Experiment gives GeS (orthorhombic (GeS-type, Pnma)) an ionisation energy of 5.7 eV (photoemission). rev-vdW-DF2 gives a sheet of orthorhombic GeS (3L) an ionization potential of 5.09 eV.

PBE predicts that zinc blende InBi (110) (9.7-Å-thick slab) has an ionization potential of 4.15 eV.

PBEsol gives the (11-20) surface of LiAgF2 in P63/mmc (4.4 Å film) an ionization potential of 6.12 eV.

PBE gives β-GaAlO₃ (100) (5.8-Å-thick slab) an ionization potential of 6.88 eV.